Computed values

At the hybrid DFT (HSE06) level, the (010) surface of EuH2 (Pnma) (5.4 Å film) shows a theoretical E_gap of 1.28 eV. When bulk EuH2 (Pnma) is measured, the band gap is 1.85 eV (optical absorption). According to DFT (r2SCAN), Cd₂MgZnSTe₃ (Cm) has a theoretical E_gap of 1.01 eV. According to hybrid DFT (HSE06), the (110) surface plane of NbPt₂ (Immm) (4.6 Å thick film) has a theoretical E_gap of 0.00 eV. At the HSE03 level, Li5RuO4 (C2/m) shows a theoretical E_gap of 2.41 eV. According to DFT (r2SCAN), zinc metagermanate ilmenite has a theoretical E_gap of 3.13 eV. At the hybrid DFT (HSE06) level, the (100) surface plane of Mg₂ScCu (I4/mmm) (6.7 Å thick film) shows a theoretical E_gap of 0.00 eV. According to HISS+SOC, the (010) surface plane of high-temperature La₂WO₆ (8.8 Å thick film) has a theoretical E_gap of 5.35 eV. At the hybrid DFT (HSE06) level, LiVOsSn (F4̄3m) shows a theoretical E_gap of 0.85 eV. According to PBEsol+DMFT, Nb2V2N5 (Cm) has a theoretical E_gap of 0.00 eV. At the DFT-LDA level, the (110) surface plane of Sc₂CoGa (Fm3̄m) (9.0 Å thick film) (remark: not the ground state) shows a theoretical E_gap of 0.00 eV. At the DFT (PBEsol) level, the (11-20) surface of RuB (P-6m2) (5.7 Å film) shows a theoretical E_gap of 0.00 eV. According to hybrid DFT (HSE06), BaSr3Cu2As2O2 (Pm) has a theoretical E_gap of 1.34 eV. At the hybrid DFT (HSE06) level, the (010) surface plane of LaNi₂Al₅ (Immm) (7.0 Å thick film) shows a theoretical E_gap of 0.00 eV. At the hybrid DFT (HSE06) level, a nanosheet of palladium(II) selenite (C2/m) (2 ML) shows a theoretical E_gap of 2.15 eV. Experiment gives PdSeO3 (P21/m) an optical gap of 2.71 eV (nanostructure, 2 layers, UV-vis absorption). At the hybrid DFT (HSE06) level, ZnTa2O6 (C2) shows a theoretical E_gap of 5.44 eV. Experiment gives ZnTa2O6 (Pbcn) a band gap of 4.36 eV. At the hybrid DFT (HSE06) level, the (101) surface plane of GdZnSn₂ (P4/nmm) (11.9 Å thick film) shows a theoretical E_gap of 0.00 eV. According to DFT (PBEsol), the (101) surface plane of Mn₃B₂ (P4/mbm) (5.1 Å thick film) has a theoretical E_gap of 0.00 eV. At the DFT (r2SCAN) level, a (100)-cut slab of Sr₂RhCuO₆ (approximately 10 Å thick, with S on the outermost O sites) shows a theoretical E_gap of 0.00 eV. According to hybrid DFT (HSE06), the (100) surface plane of MgCdZn₄O₆ (C2/m) (13.0 Å thick film) has a theoretical E_gap of 2.31 eV. At the TASK level, the (110) surface plane of YAuAgAl (F4̄3m) (9.5 Å thick film) shows a theoretical E_gap of 0.00 eV. According to HISS, beta-cobalt metal has a theoretical E_gap of 0.00 eV. In experiments on it, the band gap is 0 eV (A1, metallic, no gap). At the DFT-LDA level, the (010) surface plane of Ag₃BrI₂ (Imm2) (20.2 Å thick film) shows a theoretical E_gap of 1.25 eV. At the PBEsol+U level, La₃O₈ (P3̄1m) shows a theoretical E_gap of 0.00 eV. At the rev-vdW-DF2 level, the (101) surface plane of RuRh₂Ga₃ (P4/mmm) (8.5 Å thick film) shows a theoretical E_gap of 0.00 eV. According to DFT (r2SCAN), Ag₆SbAsO₈ (P23) has a theoretical E_gap of 0.00 eV. According to hybrid DFT (HSE06), Ba₂Ga₃Ge (P6/mmm) has a theoretical E_gap of 0.00 eV. According to hybrid DFT (HSE06), the (010) surface plane of Ba₂TiS₃Se (Immm) (12.2 Å thick film) has a theoretical E_gap of 0.81 eV. According to DFT (r2SCAN), the (101̄0) surface plane of TaNiGa (P6̄2m) (16.3 Å thick film) has a theoretical E_gap of 0.00 eV. At the DFT (r2SCAN) level, the (112̄0) surface plane of thallium(I) hexafluoroarsenate (R3̄) (7.6 Å thick film) shows a theoretical E_gap of 5.60 eV. At the hybrid DFT (HSE06) level, In₂AuCoSb₂ (R3̄m) shows a theoretical E_gap of 0.00 eV. According to HISS, the (010) surface of CuHgSI (Pna21) (4.2 Å film) has a theoretical E_gap of 3.24 eV. According to HISS, a (100)-cut slab of Mg₂TaN₃ (~10 Å slab cut parallel to {11-20} of the hexagonal parent structure, with Cd occupying the outermost Mg sites) has a theoretical E_gap of 3.20 eV.